Computed values

* RbMnF4 (Pbam): r2SCAN+U net magnetic moment 0.67 μB/atom
* SrEuMgNbO6 (Cm): DFT-r2SCAN formation energy -3.13 eV/atom
* SrB2O3F2 (P63cm): DFT-HSE06 formation energy -3.07 eV/atom
* LiBeN (P4/nmm): DFT-PBE net magnetic moment 0.00 μB/atom
* K7Gd4Cu4Mo8O40 (P1): DFT-r2SCAN density 4.32 g/cm³, states at Fermi level 0.12 per eV per atom
* KMnBr3 (Pnma): r2SCAN+U+rVV10 volume 28.0 Å³/atom
* Cs3MnO2(SeO3) (P-1): r2SCAN+U largest atomic moment 3.07 μB, magnetisation 0.00 T, lead of parallel spins over the best other order -32 meV per magnetic atom
* PtTa2Se7 (C2/m): DFT-r2SCAN formation energy -0.72 eV/atom
* Pd2As (P-62m): DFT-r2SCAN density 10.19 g/cm³, energy above competing phases 14 meV/atom, cohesive energy 4.05 eV/atom, states at Fermi level 0.54 per eV per atom; vs experiment: density = 10.44 g/cm³ (β, Fe2P type (C22), X-ray density)
* Rb2MnI4 (P21/m): r2SCAN+rVV10 largest atomic moment 4.39 μB, magnetisation 0.00 T, lead of parallel spins over the best other order -2 meV per magnetic atom
* silver aluminum telluride (P41212): DFT-r2SCAN density 5.03 g/cm³, energy above competing phases 61 meV/atom, cohesive energy 3.13 eV/atom
* potassium trichloride (Pnma): r2SCAN+rVV10 net magnetic moment 0.00 μB/atom
* beta-zinc oxalate: DD-r2SCANH with spin-orbit coupling excess of the least direct gap over the band gap by DD-r2SCANH 0.00 eV
* silver bromide (F-43m): HSEsol volume 29.4 Å³/atom; vs experiment: AgBr (Fm-3m): volume = 24.04 Å³/atom (diffraction)
* RbSrNb2O6 (P4/mmm): constrained RPA (on r2SCAN's bands without spin) Hund's coupling J in the frontier d bands by constrained RPA 0.31 eV, ratio U/W of the frontier d bands by constrained RPA 0.88, repulsion U in the frontier d bands by constrained RPA 3.3 eV
* LiAl2B2 (P3m1): DFT-PBE net magnetic moment 0.00 μB/atom
* Ba3GeSi2O9 (P1): DFT-r2SCAN net magnetic moment 0.00 μB/atom
* CrO3 (P4/nmm): r2SCAN+rVV10 density 3.19 g/cm³, energy above competing phases 208 meV/atom, cohesive energy 4.57 eV/atom, states at Fermi level 0.19 per eV per atom; vs experiment: CrO3 (Ama2): density = 2.74 g/cm³, cohesive energy = 1733.6 kJ/mol (298.15 K, atomisation enthalpy at 298 K)
* K2Ag4S3 (C2/m): DFT-HSE06 computed least direct gap 0.88 eV
* Li2MgO2 (P-3m1): DFT-r2SCAN computed least direct gap 5.91 eV
* Sr3AgFe2O8 (Pmm2): DFT-r2SCAN largest atomic moment 3.23 μB, magnetisation 0.00 T, size of the spin polarisation at Fermi level 0.0 %, lead of parallel spins over the best other order -22 meV per magnetic atom
* Cu2MgZrO4 (P-3m1): r2SCANh computed least direct gap 0.54 eV, density 4.89 g/cm³, energy above competing phases 437 meV/atom
* LiTaN2 (R-3m), no spin: DFT-r2SCAN shear modulus 104 GPa, Young's modulus 253 GPa
* ordered MgHf0.5Ti0.5O3 (R3): DFT-r2SCAN volume 10.8 Å³/atom
* Ag2TeSe3 (P63cm): r2SCAN+rVV10 density 6.76 g/cm³, cohesive energy 2.86 eV/atom
* Ni9Si2O15 (P1): r2SCAN+U largest atomic moment 1.69 μB, magnetisation 0.09 T, lead of parallel spins over the best other order -26.4 meV per magnetic atom
* BaZnOTe (P63mc): DFT-HSE06 computed band gap 2.93 eV
* LiBeSb (P63mc): AFQMC on cohesion (with the RPA's size correction) cohesive energy by AFQMC 3.03 eV per atom, share of the cohesive energy that comes from correlation 44 %
* Sr2LaFe3O9 (P-3m1): r2SCAN+U volume 11.6 Å³/atom
* Eu3O3Br2 (R-3m): DFT-PBE volume 21.9 Å³/atom
* KLuPtHfO6 (R3): DFT-HSE06 computed band gap 3.60 eV
* La2AlO3N (Cmcm), no spin: r2SCANh computed band gap 1.85 eV